{"formula": "CsK₂RhO₂", "sg": "I4/mmm, #139", "xc": "r2SCAN+D3(BJ)-ATM", "largest on-site spin moment [μB]": 1.177}
{"formula": "Li₂CuRhO₄", "sg": "P2/m, #10", "case": "neutral Li vacancy (V_Li) (6-fold site), cell size N_atoms = 32", "xc": "r2SCAN", "largest on-site spin moment [μB]": 0.510}
{"formula": "Fe2Nb2O7", "sg": "C2/m", "case": "(010) surface, 8.1 Å film", "xc": "r2SCAN", "largest on-site spin moment [μB]": 3.474}
{"formula": "CoOsF₆", "sg": "R3̄, #148", "case": "(112̄0)-oriented surface, film thickness 5.2 Å", "xc": "r2SCAN+rVV10", "largest on-site spin moment [μB]": 2.616}
{"formula": "kusachiite (bismuth cuprate)", "xc": "BEEF-vdW", "remark": "not the ground state", "largest on-site spin moment [μB]": 0.539, "experiment": "ordered moment = 0.85 μB (for Cu, by neutron diffraction)"}
{"formula": "Ca₈Y₁₅PbO₃₂", "sg": "R3̄m, #166", "xc": "r2SCAN+rVV10", "largest on-site spin moment [μB]": 0.201}
{"formula": "Sc2CrF8", "sg": "C2/m", "case": "(110) surface, 5.1 Å film", "xc": "r2SCAN+SOC", "largest on-site spin moment [μB]": 3.741, "maximum on-site orbital magnetic moment (absolute value) [μB]": 0.028}
{"formula": "K₂CuO₂", "case": "(110)-oriented film, around 11 Å in thickness, indices relative to the ordered structure's axes, outermost Cu exchanged for Hg", "xc": "TM", "largest on-site spin moment [μB]": 0.366}
{"formula": "manganese metatitanate (MnTiO₃)", "sg": "Pnma, #62", "xc": "SOGGA", "remark": "not the ground state", "largest on-site spin moment [μB]": 4.393, "experiment": "MnTiO3 (R-3): ordered moment = 4.6 μB (for Mn, neutron diffraction)"}
{"formula": "ZnCrAlS4", "sg": "Imma", "xc": "PBEsol+U", "largest on-site spin moment [μB]": 3.196}
{"formula": "Li₂CaHfF₈", "sg": "I4̄, #82", "case": "neutral F vacancy (V_F) (next to 1 Li), cell size N_atoms = 24", "xc": "vdW-DF", "remark": "doubtful: differences from other cells or methods may come from unequal k-meshes, smearings or other settings", "largest on-site spin moment [μB]": 0.356}
{"formula": "In7P3As4", "sg": "R3m", "case": "neutral In vacancy (site 2 of 7), 42-atom cell", "xc": "r2SCAN", "largest on-site spin moment [μB]": 0.455}